Calculations on monoclinic NaGaAs in C2/m (1.5 GPa) with rSCAN yield a theoretical smallest valence-to-conduction band gap at the same k-point of 0.819 eV.
With HSE06, we obtain for monoclinic MnRh₂ in C2/m (remark: not the ground state) an enthalpy of formation of -0.28 eV/atom.
With PET-OMat-S (machine-learned potential), we obtain for Ca2RuPt3 in R-3m a bulk modulus K of 129 GPa.
With SevenNet-l3i5 (machine-learned potential), we obtain for orthorhombic CeIrPt in Imma (remark: without LO-TO splitting) a top zone-centre optical mode of 205 cm^-1.
Calculations on Au2ZnGeTe4 in I-42m with r2SCAN yield an electronic density of states near the Fermi level (within about 0.2 eV) of 0.142 states/eV per atom.
Calculations on cubic LaGa₂ in Fd3̄m with optB88-vdW yield an enthalpy of formation of -0.56 eV/atom. Experimentally, LaGa2 (P6/mmm) has a formation enthalpy of -207 kJ/mol (298.15 K, liquid gallium solution calorimetry).
Calculations on trigonal CdBe₇S₅Se₃ in P3m1 ((0001) plane strained biaxially by +1.5%, remaining dimensions unchanged) with DD-r²SCANH yield a theoretical energy band gap of 3.61 eV.
With HSE06, we obtain for rhombohedral ordered CdS₀.₅Te₀.₅ in R3m (remark: without LO-TO splitting) a top zone-centre optical mode of 286 cm^-1.
Calculations on orthorhombic AgInSb in Ima2 with optB88-vdW yield an average volume per atom of 25.3 A^3/atom.
Calculations on tetragonal TaNbAl in I4mm with HSE06 yield a theoretical energy band gap of 0.00 eV.
Calculations on trigonal CsInW₂O₈ in P3̄m1 with r2SCAN yield an enthalpy of formation of -2.26 eV/atom.
With HSE06, we obtain for monoclinic ordered In₂S₀.₅Se₂.₅ in C2/m an enthalpy of formation of -0.55 eV/atom.
Calculations on orthorhombic MnCd₃O₄ in Pmmm with r2SCAN yield an enthalpy of formation of -1.39 eV/atom.
With HSE06, we obtain for monoclinic ZnCdHgSe₂Te in Cm a directionally averaged hole effective mass (harmonic mean) of 0.147 m₀ and an energy relative to the composition-weighted average of Cd₂HgSe₂Te and Zn₂HgSe₂Te in their P3m1 forms of 0.375 meV atom⁻¹.
With r2SCAN, we obtain for Ni3In in Pm-3m an electronic density of states near the Fermi level (within about 0.4 eV) of 0.732 states/eV per atom, a spin polarization near E_F of -52.65 % and a maximum local spin moment of 0.340 μ_B.
With DD-r²SCANH, we obtain for hexagonal K₂ZrH₆ in P6̄2m a theoretical smallest valence-to-conduction band gap at the same k-point of 6.204 eV.